Computed values

| Formula | Symmetry | Case | Method | Result | experiment |
|---|---|---|---|---|---|
| TaPtSe3Te | P3m1 | - | LAK | density of states within about 0.4 eV of the Fermi energy 0.332 states/eV per atom | - |
| SrRhNiBiSb | P4/nmm, #129 | 1/1 SL | AM05 | density of states within about 0.4 eV of the Fermi energy 0.661 states/eV per atom | - |
| La₂Cu₂Zn₄SiGe | Pmm2, #25 | 1/1 SL | SOGGA | density of states within about 0.4 eV of the Fermi energy 0.377 states/eV per atom | - |
| PbZr₃ | I4/mmm, #139 | - | BLYP | density of states within about 0.4 eV of the Fermi energy 1.196 states/eV per atom | - |
| UNiP₂ | P4/nmm, #129 | - | PBEsol | density of states within about 0.4 eV of the Fermi energy 1.380 states/eV per atom; DOS spin polarization near EF 47.91 %; maximum site-projected spin moment 1.070 Bohr magnetons | - |
| ordered RhAl₀.₅In₀.₅ | P3̄m1, #164 | 3/3 SL | PBEsol | density of states within about 0.4 eV of the Fermi energy 0.417 states/eV per atom | - |
| Ti | P6/mmm | - | r²SCAN-L | density of states within about 0.4 eV of the Fermi energy 1.127 states/eV per atom | - |
| Ti₂AgAu | P2/m, #10 | 2/2 SL | LDA | density of states within about 0.4 eV of the Fermi energy 1.289 states/eV per atom; DOS spin polarization near EF 2.06 % | - |
| PtGaSi | P4/nmm, #129 | - | PBEsol | density of states within about 0.4 eV of the Fermi energy 0.327 states/eV per atom | - |
| Ti3Nb3Si2 | P21/m | 2 + 2 superlattice | PBEsol | density of states within about 0.4 eV of the Fermi energy 0.873 states/eV per atom | - |
| Cu₅Au₅Sn₂ | P2, #3 | 1/1 SL | LDA | density of states within about 0.4 eV of the Fermi energy 0.292 states/eV per atom | - |
| vanadium disilicide (VSi₂) | I4/mmm, #139 | - | rMS-RPBEl | density of states within about 0.4 eV of the Fermi energy 0.419 states/eV per atom | - |
| Pd₄NiCu₃ | P4/mmm, #123 | - | PBEsol | density of states within about 0.4 eV of the Fermi energy 1.006 states/eV per atom; DOS spin polarization near EF -31.85 %; maximum site-projected spin moment 0.853 Bohr magnetons; MAE per atom (> 0 for easy axis) -0.021 meV/atom; E_MCA/V (easy axis positive) -0.264 MJ/m³; orbital magnetic moment of the most magnetic element 0.097 Bohr magnetons | - |
| CaIrPtSiGe | Pmm2, #25 | 1/1 SL | rMS-RPBEl | density of states within about 0.4 eV of the Fermi energy 0.349 states/eV per atom | - |
| HfTiGe | P4/nmm, #129 | - | LDA (VWN) | density of states within about 0.4 eV of the Fermi energy 0.787 states/eV per atom | - |
| ZrTaV4 | Pmma | 2 + 2 superlattice | PBEsol | density of states within about 0.4 eV of the Fermi energy 1.481 states/eV per atom; arithmetic mean of the Voigt and Reuss shear moduli 22.82 GPa; Hill-averaged Young's modulus 65.60 GPa; ν (Hill average) 0.437; vL (polycrystal) 4.874 km s⁻¹; shear sound speed (polycrystalline) 1.626 km s⁻¹ | - |
| ordered In₂Te₀.₅S₀.₅ | C2/m, #12 | 2/2 SL | MS-PBEl | density of states within about 0.4 eV of the Fermi energy 0.311 states/eV per atom | - |
| NiZnGa | P4₂/mmc, #131 | - | r2SCAN | density of states within about 0.4 eV of the Fermi energy 0.357 states/eV per atom | - |
| Au2Al | Pnma | - | LDA | density of states within about 0.4 eV of the Fermi energy 0.205 states/eV per atom | - |
| Heusler TiCo₂Sn | - | - | SOGGA | density of states within about 0.4 eV of the Fermi energy 0.556 states/eV per atom; DOS spin polarization near EF -1.65 %; maximum site-projected spin moment 1.016 Bohr magnetons | ordered moment 1.03 μB (for Co, Moment per Co) |
| Sn₂Bi₂Te₃Se₃ | Pm, #6 | 1/1 SL | r²SCAN+rVV10 | density of states within about 0.4 eV of the Fermi energy 0.372 states/eV per atom | - |
| MnIr2Co | P4/mmm | - | HSE06 | density of states within about 0.4 eV of the Fermi energy 0.623 states/eV per atom; DOS spin polarization near EF 15.06 %; maximum site-projected spin moment 3.642 Bohr magnetons | - |
| RuInSn | P4/mbm | 1 + 1 superlattice | v2-sregTM | density of states within about 0.4 eV of the Fermi energy 0.565 states/eV per atom | - |
| VZnAl₂ | I4̄m2, #119 | - | MS-PBEl | density of states within about 0.4 eV of the Fermi energy 0.560 states/eV per atom | - |